HSE gives Si substituting for As in Pa3As4 (I-43d) (1 in 16) (remark: doubtful: it includes the strain energy of another functional's geometry) a substitution energy E$_{sub}$ of 1.18 eV.
GGA-PBEsol gives CoNiCu2 (P-6m2) a min. optical phonon freq. at Γ (imag. as negative) of 87.21 cm^-1.
PET-OMAD-S (machine-learned potential) gives Pb5SSe3Te (Cm) a G$_{VRH}$ of 21.37 GPa, an E$_{Hill}$ of 55.64 GPa, a polycrystalline Poisson's ratio ν (Hill average) of 0.302, an aggregate compressional wave velocity V$_{P}$ of 3.020 km/s, a polycrystalline transverse sound velocity of 1.609 km/s and a Debye temperature from elastic constants of 174.6 K.
HSE gives CoCuAl2 (Cmme) an E$_{f}$ of -0.28 eV/atom.
r2SCAN+D3(BJ)-ATM gives Al6P5As (C2) a volume per atom of 20.7 Å^3/atom.
r²SCAN predicts that Ga1 In1 O2 Ti6 (Amm2) has a volume per atom of 14.2 Å^3/atom.
OFR2 predicts that Zr substituting for Lu in LuCo3B2 (P6/mmm) (1 in 6) has a density of states within about 0.4 eV of the Fermi energy of 0.568 states/eV per atom.
HSE gives ordered TlBr$_{0.8}$I$_{0.2}$(110) (C2/m) (film thickness 8.9 Å) an ionization potential (IP) of 5.97 eV.
r²SCAN gives the (0001) surface of Mg4PdZn2 (R-3m) (14.4 Å film) a mean NN distance of 2.706 Å, a separation of the film's two opposite outermost atomic planes of 12.59 Å and a shortest interatomic distance d$_{min}$ of 2.674 Å.
HSE gives the (100) surface of TaIr (I41/amd) (9.7 Å film) a theoretical VBM–CBM gap of 0.00 eV.
GW (G0W0 from PBE) predicts that Ag2 Hg1 I4 (I-42m) has a theoretical VBM–CBM gap of 2.45 eV. In experiments on Ag2 Hg1 I4 (I-4), the band gap is 2.45 eV (nanostructure, diffuse reflectance).
HSEsol gives Fe3Ni (P2/m) a net magnetic moment of the simulation cell (spin only) of 38.68 μ_B and a maximum local spin moment of 3.087 μ_B.
GGA-PBEsol gives C1 Cr2 Si2 Y2 (C2/m) a min. optical phonon freq. at Γ (imag. as negative) of 156.9 cm^-1.
HSE predicts that Ir1 Mg1 Pt1 Ti1(100) (I-4m2) (film thickness 10.3 Å) has a density of states within about 0.2 eV of the Fermi energy of 0.562 states/eV per atom.
rev-vdW-DF2 predicts that Au2 Sn3(0001) (P6$_{3}$/mmc) (film thickness 6.6 Å) has a density of states within about 0.2 eV of the Fermi energy of 0.562 states/eV per atom.
GGA-PBEsol predicts that a thin (001)-oriented layer of Mo2 Nb2 Zr1 (thickness: approx. 9 Å, indexing: ordered cell, substitution: Cr for outermost Mo) has a net magnetization of 0.33 Bohr magnetons per atom.
HSE gives a Se$_\text{Cl}$ center (site 2 of 2) in Ca1 Cl6 Na2 Pb1 (R3) (1 of 18 replaced) a substitution energy E$_{sub}$ of 2.86 eV.
PET-OMat-S (machine-learned potential) gives Mo1 N1 V1 (P4/nmm) a volume per atom of 11.2 Å^3/atom.
rev-vdW-DF2 gives the (10-10) surface of HfPdAs (P-62m) (17.2 Å film) a theoretical VBM–CBM gap of 0.00 eV.
MS-B86bl gives a neutral Ga interstitial in SrPt2GaGe (P4/nmm) (30-atom cell) a density of states within about 0.4 eV of the Fermi energy of 0.446 states/eV per atom.
vdW-DF-C09 gives the (010) surface of Pb3SSe2 (P21/m) (8.5 Å film) a theoretical smallest direct gap of 1.208 eV.
LDA predicts that Ag3 O4(010) (P2$_{1}$/c) (film thickness 4.6 Å) has a theoretical VBM–CBM gap of 0.00 eV.
PET-OMAD-S (machine-learned potential) gives ordered Cd$_{0.2}$Zn$_{0.8}$S(010) (Imm2) (film thickness 9.6 Å) a surface formation energy of 0.49 J m⁻².
TM gives Ag1 La1 Zn2(110) (Fm-3m) (film thickness 4.8 Å) (remark: doubtful: it includes the strain energy of another functional's geometry) a surface formation energy of 1.09 J m⁻².
optB88-vdW gives a neutral Ba vacancy in Ba2AgGa4Ge3 (P-4m2) (30-atom cell, from the pure elements) (remark: doubtful: it includes the strain energy of another functional's geometry) a ΔE$_{f}$ of 2.92 eV.
LDA gives Cl2 Cs2 F4 Ti1 (C2/m) (remark: doubtful) an electron effective mass m* of 8.17 m₀.
GGA-PBEsol gives C6 Hf5 Ta1(010) (C2/m) (film thickness 9.7 Å) (remark: doubtful) a density of states within about 0.2 eV of the Fermi energy of 0.350 states/eV per atom.
HSE gives a Hg$_\text{Au}$ center in Au1 Ge1 Zn1 (F-43m) (1 of 8 replaced) (remark: doubtful) a substitution energy E$_{sub}$ of 0.81 eV.
GGA-PBEsol gives a (110) film of Mg4AgIn5 (about 9 Å thick, with Sn for the outermost In) a vacuum work function of 3.98 eV.
PBEsol+D3(BJ) predicts that Br1 H1 O1 Rb2(010) (P2$_{1}$/m) (film thickness 8.8 Å) (remark: doubtful: it includes the strain energy of another functional's geometry) has a surface formation energy of 0.35 J m⁻².
HSE predicts that a Fe$_\text{Ga}$ center (site 1 of 4) in As5 Ga4 In2 Sb1 (Pm) (1 of 8 replaced) (remark: doubtful: it includes the strain energy of another functional's geometry) has a substitution energy E$_{sub}$ of 1.10 eV.
PBEsol+D3 predicts that an ultrathin sheet of ordered In$_{2}$S$_{1.5}$Se$_{1.5}$ (Pm) (1-layer) (remark: doubtful) has an electron affinity of 4.50 eV.